First-principles data

crystal & space group & system & measured & theory & remark & result \\
\hline
pyrite-type RhTe$_2$ & - & - & - & r2SCAN & - & average DOS within approximately ±0.4 eV of the Fermi level 0.617 states/eV per atom \\
Sr2GaTaO6 & Fm-3m & +3% biaxial strain in the (110) plane & unstrained Sr(Ga0.5Ta0.5)O3 (alloy, cubic perovskite, Pm-3m): static permittivity 27 (ceramic, at 1 MHz) & PBEsol & - & static dielectric constant κ 60.7 \\
MnVO$_2$S$_2$ & Pm, no. 6 & at 4 GPa & - & PBEsol & - & average DOS within approximately ±0.2 eV of the Fermi level 0.594 states/eV per atom; spin polarisation near the Fermi level -37.54 %; largest atomic spin magnetic moment 2.257 μB \\
CoPt & P63/mmc & - & CoPt (P4/mmm): ordered moment 1.7 μB (powder, for Co, neutron diffraction) & PBEsol & - & average DOS within approximately ±0.2 eV of the Fermi level 1.026 states/eV per atom; average Fermi velocity 3.596 10⁵ m/s; spin polarisation near the Fermi level -64.81 %; largest atomic spin magnetic moment 1.878 μB \\
β-FeB & - & +1.2% biaxial strain in the (001) plane & unstrained FeB (Pnma): ordered moment 1.1 μB (for Fe, 4 K, magnetisation) & PBE & - & average DOS within approximately ±0.2 eV of the Fermi level 0.798 states/eV per atom; spin polarisation near the Fermi level -70.68 %; largest atomic spin magnetic moment 1.251 μB; mean biaxial stress (tension positive) 5.874 GPa \\
α-LiAlO$_2$ & - & +1% uniaxial strain along [0001] & - & r2SCAN+D3(BJ) & doubtful & lowest ω$_{opt}$(Γ) (< 0 if imaginary) 379.3 cm^-1 \\
GdCuInO$_4$ & I4mm, no. 107 & - & - & PET-OMat-S (machine-learned potential) & - & average volume per atom 12.5 Å3/atom \\
AgNbO$_3$ & Cmcm, no. 63 & +1% uniaxial strain along [001], other dimensions held & - & PBEsol & - & mean nearest-neighbour distance 2.083 Å; minimum first-shell distance around Ag 2.365 Å; maximum distance from Ag to its first-shell neighbors 2.897 Å \\